r2SCAN meta-GGA gives Pb substituting for Co in KCoO2 (Cmme) (1 in 8) (remark: doubtful: it includes the strain energy of another functional's geometry) a substitution energy of 1.68 eV.

DFT (PBEsol) gives ordered ZrTa0.5Nb0.5N2 (Pmm2, orthorhombic) a formation energy of -1.62 eV per atom.

revPBE predicts that a thin film exposing the (110) face of YPbPS (film thickness ~12 Å, plane indexed on the ordered lattice) (remark: doubtful) has a work function of 3.19 eV.

r2SCAN meta-GGA gives Ti3Ni3BSi2 (P-62m, hexagonal) a density of states within about 0.4 eV of the Fermi level of 0.787 states/eV per atom.

DFT (PBE) gives MgCuO3 (R-3, rhombohedral) a volume of 10.1 Å³ per atom.

r2SCAN meta-GGA predicts that Ge_Sb (next to 3 Al and 1 Ga) in Ga2AlAsSb2 (P3m1, trigonal) (1-in-8 replacement) (remark: doubtful: it includes the strain energy of another functional's geometry) has a substitution energy of 0.75 eV.

DFT-LDA gives Sn_Si in CsCl-type RuSi (1-in-16 replacement) (remark: doubtful: it includes the strain energy of another functional's geometry) a substitution energy of 2.16 eV.

MS2 gives the (0001) facet of 4H-Ge (film thickness: 20.0 Å, termination: H) an ionization energy of 4.52 eV.

DFT (PBE) gives neutral As_Ga (site 3 of 5) in In2Ga5As7 (P1, triclinic) (supercell of 28 atoms) a largest spin moment on one atom of 0.007 μB.

optB88-vdW gives SnBiSbTe4 (R3m) a volume of 35.4 Å³ per atom.

r2SCAN meta-GGA gives the (11-20) facet of TiNbC2 (R-3m, rhombohedral) (9.3 Å thin film) a work function of 3.80 eV.

DFT-LDA gives the (1 0 0) facet of Ta2NbAl9 (C2/m, monoclinic) (4.2 Å thin film) a work function of 4.49 eV.

r2SCAN meta-GGA gives a neutral N vacancy (next to 3 Ta and 3 W) in TaW2N3 (P-6m2) (24-atom cell) a density of states within about 0.4 eV of the Fermi level of 0.357 states/eV per atom.

DFT (PBEsol) gives the (11-20) surface of SnGe2SeTe2 (P3m1) (4.2 Å film) an electron affinity of 3.95 eV.

DFT (PBE) predicts that N_O (site 5 of 6) in ordered Mg0.5Zn0.5O (P3m1, trigonal) (1-in-18 replacement) has a theoretical widest gap near the Fermi level of 1.618 eV and a theoretical gap between filled and empty levels of 0.000 eV. In experiments on Mg0.5Zn0.5O (alloy, P63mc), the band gap is 4.5 eV (film).

r2SCAN meta-GGA predicts that the (0 0 1) facet of Mo (7.8 Å thin film) has a surface energy of 3.61 J/m². Experiment gives Mo (Im-3m) a mean surface energy of 3 J/m².

DFT (PBEsol) gives the (1 0 0) facet of MgSiO3 (C2/m, monoclinic) (18.8 Å thin film) (remark: doubtful: it includes the strain energy of another functional's geometry) a surface energy of 0.28 J/m².

revPBE predicts that the (1 1 0) facet of chalcopyrite CuInS2 (3.9 Å thin film) has an electron affinity of 3.97 eV. Experiment gives CuInS2 (chalcopyrite, I-42d) an electron affinity of 4.04 eV.

DFT (PBEsol) gives O'3-NaNiO2 a magnetic moment of 0.25 μB per atom.

PBE+D3(BJ) predicts that the (11-20) surface of AgInGe2O6 (R-3) (10.4 Å film) has an ionization energy of 6.86 eV.

PBE+D4 gives neutral V_Zn (site 2 of 3) in 6H-ZnS (P63mc, hexagonal) (supercell of 36 atoms) a theoretical widest gap near the Fermi level of 2.122 eV and a theoretical gap between filled and empty levels of 0.000 eV. Experiment gives undoped ZnS (6H, P63mc) a band gap of 3.84 eV.

DFT-LDA gives Pt2Li3AgH4 (C2, monoclinic) (remark: doubtful) a formation energy of -0.47 eV per atom.

GFN1-xTB (tight binding) gives neutral V_Ti in Ti3Se4 (P63/m, hexagonal) (supercell of 28 atoms) (remark: doubtful: it relaxed to a cell whose proportions differ from the given one's by over 8%) a density of states within about 0.4 eV of the Fermi level of 2.019 states/eV per atom.

r²SCAN+D3(BJ) gives I_Se (site 2 of 2) in Ti2VS4Se2 (P3m1, trigonal) (1-in-8 replacement) a density of states within about 0.4 eV of the Fermi level of 0.353 states/eV per atom, a spin polarisation near the Fermi level of 39.28 %, a net spin moment of the cell of 4.537 μB and a largest spin moment on one atom of 1.210 μB.

PBE0@PBE gives ordered Mg0.5Cd0.5S0.5Se0.5 (P3m1, trigonal) a theoretical smallest direct gap of 2.983 eV.

MACE-MPA-0+D3(BJ) (machine-learned potential) predicts that neutral V_S (site 2 of 2) in SnSSe (P3m1, trigonal) (24-atom supercell, referenced to the pure elements) has a formation energy of 1.76 eV.

DFT (PBE) predicts that ZrPdTe4 (C2/m, monoclinic) (remark: doubtful: it includes the strain energy of another functional's geometry) has a formation energy of -0.48 eV per atom.

MACE-MPA-0+D3(BJ) (machine-learned potential) predicts that ZrSnO4 (I41/a, tetragonal) (remark: doubtful: the cell and its end members may not have kept one structure) has an energy of mixing from ZrO2 and SnO2 in the P42/nmc structure of -11.75 meV/atom.

HSE06@PBE gives a 2D slab of BiSbSeTe2 (Pm, monoclinic) (1L nanosheet) a theoretical smallest direct gap of 1.443 eV.

DFT (PBE) predicts that the (11-20) facet of ordered In0.5Ga0.5As0.5P0.5 (P3m1, trigonal) (8.3 Å thin film) has an ionization energy of 5.27 eV.

r²SCAN+rVV10 predicts that Se_I in AgO4I (I-42m, tetragonal) (1-in-4 replacement) (remark: doubtful: it includes the strain energy of another functional's geometry) has a substitution energy of -1.32 eV.

HSE06@PBE gives the (1 1 0) facet of thortveitite-type Mg2As2O7 (C2/m, monoclinic) (15.5 Å thin film) an electron affinity of 4.01 eV.